Simulation summary

Calculations on a two-dimensional crystal of 1T-tin diselenide (2 layers) with GLLB-SC yield a computed minimum direct band gap of 1.616 eV. As measured, bulk SnSe2 (P-3m1) has a smallest direct gap of 1.62 eV (optical measurement).
Calculations on the K2RbCl3 (110) surface in I4/mmm (12.7 Å film) with HSE06@PBE yield a computed minimum direct band gap of 6.178 eV.
Calculations on the SnGe2 (001) surface in C2/m (16.2 Å film, hydrogen-capped) with DFT-PBEsol yield a computed minimum direct band gap of 0.184 eV.
Calculations on GeSb2S2Te2 in R3m with DFT (LDA) yield a computed minimum direct band gap of 0.551 eV.
Calculations on a two-dimensional crystal of cadmium chloride in R-3m (2 layers) with PBEsol+D3(BJ) yield a computed minimum direct band gap of 3.663 eV. In experiments on bulk CdCl2 (R-3m), the band gap is 6.4 eV (single crystal, near-normal-incidence reflectance).
With HSEsol, we obtain for LuCuS2 in P3m1 a computed minimum direct band gap of 3.111 eV.
With hybrid DFT (HSE06), we obtain for a (11-20)-oriented slab of magnesium selenide (about 8 Å thick, with Te for the outermost Se) a computed minimum direct band gap of 3.575 eV.
Calculations on Li2TaNbO6 in R-3 with PBE0@PBE yield a computed minimum direct band gap of 5.591 eV.
With HSE06@PBE, we obtain for the barium yttrium tantalate (110) surface in Fm-3m (6.0 Å film) a computed minimum direct band gap of 3.628 eV. In the lab, bulk Ba2YTaO6 (Fm-3m) shows a band gap of 4.6 eV (powder, diffuse reflectance).
With HSE06@PBE, we obtain for the Ga2AlAs3 (010) surface in Imm2 (12.2 Å film) a computed minimum direct band gap of 1.869 eV.
With LDA+U, we obtain for a sheet of Cu2WS2Se2 in Fmm2 (2 layers) a computed minimum direct band gap of 1.772 eV.
Calculations on the Cd4S3Se (010) surface in Cm (6.4 Å film) with PBE0@PBE yield a computed minimum direct band gap of 3.485 eV.